DFT results

DFT-r2SCAN predicts that rhombohedral BaSrPtGe (barium strontium platinum germanide) (R3m) (remark: doubtful: the k-mesh, or the interpolation on it, may be too coarse) has a lattice constant a of 4.460 Å and a lattice constant c of 25.52 Å.
DFT-r2SCAN gives a neutral In_Fe center in cubic NbFe2In intermetallic (Fm-3m) (32-atom simulation cell) a spin polarisation near the Fermi level of -51.02 %, a net spin moment of the cell of 26.68 μB and a largest spin moment on one atom of 2.279 μB.
HSE12s gives tetragonal KTlCl4 (potassium thallium chloride) (I41/a) a calculated smallest direct gap of 4.001 eV.
PET-MAD-S 1.6 (machine-learned potential) predicts that a Cl_Se center (site 2 of 5) in trigonal TaSn4Se10 (tantalum tin selenide) (P-3m1) (substituted fraction x = 1/30) (remark: doubtful: it includes the strain energy of another functional's geometry) has a substitution energy of -0.8 eV.
BEEF-vdW gives the (100) face of tetragonal UNi2As2 (uranium nickel arsenide) (P4/nmm) (t_film = 8.3 Å) a density of states within about 0.2 eV of the Fermi level of 1.233 states/eV per atom, a spin polarisation near the Fermi level of 62.26 % and a largest spin moment on one atom of 2.376 μB.
SevenNet-l3i5+D3(BJ) (machine-learned potential) gives a neutral Ga-on-Bi antisite in Ga2BiSbO8 (Cmmm) (48-atom cell, from the pure elements) a formation energy of 0.2 eV.
DFT-r2SCAN predicts that a neutral Ti_Au center (next to 8 Au, 2 Ti and 2 Zr) in monoclinic ordered Zr0.5Ti0.5Au3 (C2/m) (32-atom simulation cell) has a mean outward shift of the defect site's first shell of neighbours of -0.037 Å and a largest shift of a host atom of 0.124 Å.
HSE12s gives monoclinic TiMnS4 (titanium manganese sulfide) (P2/m) a calculated band gap of 0.0 eV.
DFT-PBEsol gives monoclinic ordered Mg0.5Cd0.5Se (010) (Cm) (t_film = 10.6 Å) an electron affinity of 4.1 eV.
DFT-r2SCAN predicts that a Zn_Ir center in cubic Nb3Ir intermetallic (Pm-3n) (substituted fraction x = 1/8) has a substitution energy of 1.9 eV.
r2SCAN0 predicts that a Te_S center (next to 1 As and 3 Bi) in orthorhombic Bi3AsS6 (Cmc21) (substituted fraction x = 1/24) has a calculated widest gap near the Fermi level of 2.686 eV and a calculated gap between filled and empty levels of 2.686 eV.
DFT-r2SCAN predicts that a Si_N center (6-fold site) in hexagonal ZnWN2 (zinc tungsten nitride) (P63mc) (25% Si doping) has a lattice constant a of 2.914 Å, a lattice constant c of 12.85 Å, a mean distance from the doped site to its 6 nearest neighbours of 2.601 Å and a change in volume per atom of 11.26 %.
DFT-PBEsol predicts that the (10-11) face of rhombohedral Li2CaAg2P2 (lithium calcium silver phosphide) (R-3m) (t_film = 10.9 Å) has a surface energy of 1.1 J/m².
DFT-HSE06 predicts that the (110) face of orthorhombic Pt3Ni intermetallic (Pmmm) (t_film = 8.8 Å) has a magnetic moment of 0.6 μB per atom.
PBEsol+DMFT gives a neutral V_Cr center in hexagonal potassium chromite (P63/mmc) (32-atom simulation cell) (remark: not the ground state) a largest lasting moment of a d shell in the paramagnet of 2.945 μB and a largest instantaneous moment of a d shell of 3.086 μB.
optB88-vdW predicts that the (001) surface of CaNi4Sn6 (I-42m) (14.0 Å film) has a calculated band gap of 0.0 eV.
DFT-PBEsol gives Nb substituting for Si in beta-Sr2SiO4 (P21/c) (1 in 4) a calculated widest gap near the Fermi level of 2.907 eV and a calculated gap between filled and empty levels of 0.587 eV.
DFT-HSE06 predicts that the (10-10) face of trigonal Co3AuSn2 intermetallic (P-3m1) (t_film = 7.5 Å) (remark: doubtful: it includes the strain energy of another functional's geometry) has a surface energy of 0.3 J/m².
rev-vdW-DF2 predicts that a sheet of WMo2S4Te2 (Cm) (1 layer) has an electron effective mass of 0.54 electron masses.
DFT (LDA) predicts that cubic CaIn5O8 (calcium indium oxide) (F-43m) has a density of states within about 0.4 eV of the Fermi level of 0.102 states/eV per atom.
DFT-PBEsol predicts that a Li_Al center (site 1 of 2) in D022 tantalum trialuminide (substituted fraction x = 1/27) has a density of states within about 0.4 eV of the Fermi level of 0.245 states/eV per atom.
DFT-r2SCAN gives a neutral Zr_Hf center in trigonal ordered Hf0.5Zr1.5N (P-3m1) (36-atom simulation cell) a density of states within about 0.4 eV of the Fermi level of 0.679 states/eV per atom.
optB88-vdW gives a Cl_B center in monoclinic Y2Ru2BSi2 (C2/m) (substituted fraction x = 1/4) a density of states within about 0.4 eV of the Fermi level of 0.484 states/eV per atom.
DFT-PBEsol predicts that monoclinic RuOsPO5 (C2/c) has a density of states within about 0.4 eV of the Fermi level of 0.193 states/eV per atom and an energy of mixing from Os2PO5 and Ru2PO5 in the I41/amd structure of -6.278 meV/atom.
DFT-r2SCAN gives a Mn_Co center (site 1 of 2) in orthorhombic dicobalt silicide (Pnma) (substituted fraction x = 1/16) a lattice constant a of 4.863 Å, a lattice constant b of 3.753 Å, a lattice constant c of 6.968 Å, a mean distance from the doped site to its 13 nearest neighbours of 2.543 Å and a change in volume per atom of 1.442 %.
DFT-PBEsol predicts that the (010) face of orthorhombic Ir2Si (iridium silicide) (Pnma) (t_film = 8.0 Å) has a work function of 5.2 eV.
DFT-PBEsol gives a Cd_Ga center (next to 8 Ir and 4 V) in monoclinic VIr4Ga3 intermetallic (C2/m) (substituted fraction x = 1/12) (remark: doubtful: it relaxed to a cell whose proportions differ from the given one's by over 8%) a density of states within about 0.4 eV of the Fermi level of 0.517 states/eV per atom, a spin polarisation near the Fermi level of 14.87 %, a net spin moment of the cell of 0.778 μB and a largest spin moment on one atom of 0.223 μB.
PET-OMat-S (machine-learned potential) predicts that tetragonal Ti2TaNi2Al5 intermetallic (P4/mbm) has a bulk modulus of 134 GPa.
MS0 predicts that melilite-type Be2Pr2GeO7 (remark: not the ground state) has a volume of 12 Å³ per atom. In experiments on Be2Pr2GeO7 (P-421m), the volume is 11.87 Å³/atom (diffraction).
optB88-vdW gives Y4Ir2Pd (R-3m) a density of states within about 0.2 eV of the Fermi level of 0.513 states/eV per atom.
DFT-PBEsol gives orthorhombic Sc3Ir2Cu intermetallic (Cmmm) a bulk modulus of 149 GPa.
DFT-r2SCAN gives hexagonal TaMo3C2N2 (P-6m2) a density of states within about 0.2 eV of the Fermi level of 0.240 states/eV per atom.